GGA-PBEsol run on Pb3S2Se(11-20) slab (space group P-3m1, trigonal), 4.2 Å slab finished: ionization energy = 4.82 eV
GGA-PBEsol run on ZnSiP2 (space group R3m, rhombohedral) finished: lattice parameter a = 3.775 Å, lattice parameter c = 18.40 Å, theoretical density = 3.409 g/cm^3, nearest-neighbor distance averaged over all atoms = 2.248 Å, smallest interatomic separation = 2.177 Å; vs experiment: ZnSiP2 (I-42d): density 3.39 g/cm³ (X-ray)
GGA-PBEsol run on Sn3GeO8 (space group Immm, orthorhombic), neutral antisite germanium on the tin sublattice (site 2 of 2), 24-atom host supercell, chemical potentials taken from the elemental phases finished: E_form = 0.46 eV
PET-OMat-S (machine-learned potential) run on WZrO4 (space group Pc, monoclinic) finished: θD from the mean sound velocity = 506.2 K
HSE run on Li2NaH3 (space group P-3m1, trigonal) finished: calculated largest gap near EF = 4.885 eV, calculated gap between the highest occupied and lowest unoccupied levels = 4.885 eV
GGA-PBE run on NbTiN2(11-20) slab (space group P-6m2, hexagonal), 8.9 Å slab finished: γ_surf = 2.57 J/m^2
GGA-PBEsol run on Ga2InAlAs4 (space group P-42m, tetragonal) finished: frequency of the highest optical mode at Γ in the computed cell = 348.4 1/cm, ΔH_mix relative to InGa3As4 (P-43m) and Al3InAs4 (P-43m) = 2.305 meV per atom
GGA-PBE run on CsRbAu2Se2 (space group Amm2) finished: E_form = -0.78 eV atom⁻¹
PET-MAD-S 1.6 (machine-learned potential) run on AlIn2N3(100) slab (space group Cmc2_1, orthorhombic), 10.3 Å slab finished: γ_surf = 1.63 J/m^2
HSE run on Al5P2As3(100) slab (space group I-4m2, tetragonal), 5.9 Å slab finished: calculated bandgap = 0.98 eV
r²SCAN run on ThBaTe4(110) slab (space group C2/m, monoclinic), 5.7 Å slab finished: nearest-neighbor distance averaged over all atoms = 3.003 Å, distance between the top and bottom atomic planes of the slab = 6.483 Å, smallest interatomic separation = 2.769 Å
PET-MAD-S 1.6 (machine-learned potential) run on TiSiC2(11-20) slab (space group P3m1, trigonal), 9.7 Å slab finished: γ_surf = 2.12 J/m^2
GGA-PBE run on AlH3 (space group Pnnm, orthorhombic) (remark: doubtful: it includes the strain energy of another functional's geometry) finished: E_form = 0.00 eV atom⁻¹; vs experiment: formation enthalpy -7.1 kJ/mol (powder, DSC)
GGA-PBEsol run on Ni3CoSi4 (space group Pm, monoclinic) finished: E_form = -0.61 eV atom⁻¹
LDA (VWN) run on TiZrSe4 (space group P2/m, monoclinic), nanosheet, 1 ML finished: calculated bandgap = 0.00 eV
HSE run on Mg2SrN2 (space group P-3m1, trigonal) finished: calculated smallest direct gap = 2.764 eV
r²SCAN run on NiPtRu2(110) slab (space group P4mm, tetragonal), 7.6 Å slab (remark: doubtful: it includes the strain energy of another functional's geometry) finished: γ_surf = 2.68 J/m^2
PBE+D3(BJ) run on Bi2Te3 (space group R-3m, rhombohedral), nanosheet, 2-layer-thick film finished: ionization energy = 5.01 eV; vs experiment: Bi2Te3 (R-3m): ionisation energy 5.3 eV (photoemission threshold)
GGA-PBEsol run on Al2V3TiC2(11-20) slab (space group P3m1, trigonal), 5.8 Å slab finished: nearest-neighbor distance averaged over all atoms = 2.123 Å, distance between the top and bottom atomic planes of the slab = 4.476 Å, smallest interatomic separation = 1.894 Å
GGA-PBEsol run on half-Heusler TaFeSb (space group F-43m), (110) surface, 8.3 Å film finished: WF = 4.32 eV
rVV10 run on C (space group R-3m, rhombohedral), nanosheet, 2-layer-thick film (remark: doubtful) finished: WF = 4.31 eV; vs experiment: C (graphene): work function 4.5 eV (monolayer, pristine, undoped)
RPBE run on TaAs2 (space group C2/m), (001) surface, 20.2 Å film (remark: doubtful: it includes the strain energy of another functional's geometry) finished: γ_surf = 1.58 J/m^2
PBE+D3(BJ) run on BiSbTe3 (space group P2/m, monoclinic) finished: volume = 32.4 Å³/atom
GGA-PBE run on Zn3MgKAsO3 (space group Amm2, orthorhombic) finished: volume = 17.3 Å³/atom
PET-OMat-S (machine-learned potential) run on CoCl2, neutral Co-on-Cl antisite in a sheet, 36-atom cell, Cl-rich finished: E_form = 5.85 eV
HSE run on Ge2STe (space group Pm), under +0.8% of biaxial strain in the (001) plane (on the ordered crystal's own axes) finished: calculated largest gap near EF = 0.624 eV, calculated gap between the highest occupied and lowest unoccupied levels = 0.624 eV
PW91 run on SnSi4C3Ge2(11-20) slab (space group P3m1, trigonal), 6.9 Å slab finished: WF = 4.33 eV
GGA-PBE run on AlAg (space group R-3m, rhombohedral), neutral antisite silver on the aluminum sublattice, Al-rich case, periodic cell with 32 atoms finished: E_form = 0.00 eV
GGA-PBEsol run on PtSeTe(11-20) slab (space group P3m1, trigonal), 9.8 Å slab finished: γ_surf = 0.95 J/m^2
MS2 run on In2Ga2AsPSb2 (space group Pm, monoclinic) (remark: doubtful: it includes the strain energy of another functional's geometry) finished: ΔH_mix relative to GaInAsSb (P3m1) and GaInPSb (P3m1) = 0.446 meV per atom
r²SCAN run on Ni20Mg3B6 (space group Fm-3m, cubic), substitutional cobalt on the nickel site (14-fold site), 1 in every 20 substituted finished: net μ_spin per cell = 2.137 μB, largest atomic spin magnetic moment = 1.606 μB
GGA-PBEsol run on TiZrCd2O6 (space group R3, rhombohedral) finished: E_form = -2.39 eV atom⁻¹